compound & symmetry & system & method & remark & result & experiment \\
\hline
PbSiC2 & P3m1 & point defect Li_i[0], 36 atoms per supercell, pure elements as reference & r²SCAN & doubtful: it includes the strain energy of another functional's geometry & E_f 0.89 eV & - \\
PtNi2CuAl6 & P3m1 & (11-20)-oriented surface, 6.1 Å thick & r2SCAN+rVV10 & doubtful & DOS near EF (about ±0.2 eV) 0.406 states/eV per atom & - \\
Al3P2As & P3m1 & (11-20) surface, 3.9 Å film & HSE & - & ionization energy 6.38 eV & - \\
CsOs2O6 & I41/amd & point defect C_O, 1 out of 24 & r²SCAN & doubtful: the average over energy may be far from the value at the Fermi level itself, and can even change the other way & DOS near EF (about ±0.4 eV) 0.518 states/eV per atom & - \\
RuNiSi4 & P4/mmm & point defect Ag_Ru, 1 out of 4 & MACE-MPA-0 (machine-learned potential) & - & substitution energy 2.60 eV & - \\
Ga5As4Sb & Imm2 & (100)-oriented surface, 8.2 Å thick & GGA-PBEsol & - & average nearest-neighbor distance 2.470 Å; distance between the top and bottom atomic planes of the slab 7.085 Å; minimum nearest-neighbour distance 2.441 Å & - \\
KO3Cl phase II & R3m & (11-20)-oriented surface, 11.4 Å thick & HSE06@PBE & - & EA 0.78 eV & - \\
Ge9Si & Cm & point defect V_Ge[0] (site 5 of 9), cell size N_atoms = 30 & r²SCAN & - & mean outward relaxation of the nearest neighbours around the defect -0.311 Å; displacement d_max of the most displaced host atom 0.424 Å & - \\
rock-salt stannous selenide & Fm-3m & point defect O_i[0], cell size N_atoms = 32 & GGA-PBEsol & - & displacement d_max of the most displaced host atom 0.339 Å & - \\
HfO2 & Pbca & P substituting for O (4-fold site), 1 in 32 & r²SCAN & doubtful & substitution energy 9.50 eV & - \\
lithium aluminum disulfide & P3m1 & (11-20)-oriented surface, 7.5 Å thick & PBEsol+D3 & doubtful: it includes the strain energy of another functional's geometry & surface energy γ 0.58 J m⁻² & - \\
BaPbZr2O6 & Pmm2 & point defect V_O[0] (2-fold site), 30 atoms per supercell, pure elements as reference & GGA-PBE & - & E_f 4.98 eV & - \\
HfSSe & P63mc & - & vdW-DF-cx & doubtful & DOS near EF (about ±0.2 eV) 0.122 states/eV per atom & - \\
ZnCdAl4O8 & F-43m & - & MACE-MPA-0 (machine-learned potential) & - & formation energy -2.67 eV atom⁻¹ & - \\
ilmenite cadmium metastannate & - & - & r²SCAN & - & volume 13.1 Å³/atom & - \\
tantalum(IV) selenide & P63/mmc & - & PBE+D3(BJ) & - & DOS near EF (about ±0.2 eV) 0.813 states/eV per atom & - \\
magnesium germanium nitride & R3m & (11-20)-oriented surface, 9.6 Å thick & GGA-PBE & - & ionization energy 4.84 eV & - \\
monoclinic lithium zirconium oxide & - & - & GGA-PBE & - & theoretical electronic band gap 3.92 eV & smallest direct gap 5.5 eV (powder, UV-vis diffuse reflectance) \\
SnGe & Pmma & (100)-oriented surface, H-passivated thin film, t = 6.5 Å & LDA & - & theoretical electronic band gap 0.81 eV & - \\
HgI2-type zinc(II) chloride & - & two-dimensional structure, 2-layer slab & PBE+D3(BJ) & - & ionization energy 7.68 eV & - \\
wurtzite MgTe & P63mc & (10-10) surface, 12.0 Å film & HSE06@PBE & - & ionization energy 6.31 eV & - \\
K2PdH4 & I4/mmm & point defect V_K[0], 35 atoms per supercell, pure elements as reference & GGA-PBE & doubtful: it includes the strain energy of another functional's geometry & E_f 1.07 eV & - \\
Y2AsBr3 & P4/mmm & - & GGA-PBEsol & - & volume 29.6 Å³/atom & - \\
zinc-blende gallium monophosphide & - & (110)-oriented surface, 11.5 Å thick & LDA & - & theoretical Eg^dir 1.629 eV & bulk GaP (F-43m): smallest direct gap 2.8 eV \\
zinc-blende scandium(III) nitride & F-43m & - & B3LYP & - & theoretical electronic band gap 4.05 eV & ScN (Fm-3m): band gap 0.9 eV \\
ZrTiPd2Si4 & Pm & neutral Pd interstitial, 32-atom cell & r²SCAN & doubtful: the cell, or its vacuum, may be too small for this result & DOS near EF (about ±0.4 eV) 0.438 states/eV per atom & - \\
ilmenite-type magnesium metagermanate & - & (11-20)-oriented surface, 9.9 Å thick & HSE06@PBE & - & theoretical electronic band gap 4.36 eV & bulk MgGeO3 (Pbca): optical gap 5.68 eV (polycrystal, 295 K, diffuse reflectance) \\
CrPtSe4 & - & two-dimensional structure & r²SCAN & - & electron work function 5.96 eV & - \\
Li & Im-3m & neutral Li interstitial, 54-atom cell & GGA-PBE & - & displacement d_max of the most displaced host atom 1.213 Å & - \\
Li2ClF & P4/mmm & (110) surface, 9.5 Å film & GGA-PBEsol & doubtful: the cells may differ in a second way, such as a distortion that only some of them made, so their differences needn't come from the stated change & ionization energy 7.66 eV & - \\
cubic vanadium(IV) carbide & - & (001)-oriented surface, 4.2 Å thick & GGA-PBEsol & - & electron work function 4.03 eV & VC (Fm-3m): work function 3.85 eV (298 K) \\
TaNbN & P31m & C substituting for N (site 2 of 2), 1 in 9 & LDA & doubtful: it includes the strain energy of another functional's geometry & substitution energy 2.13 eV & - \\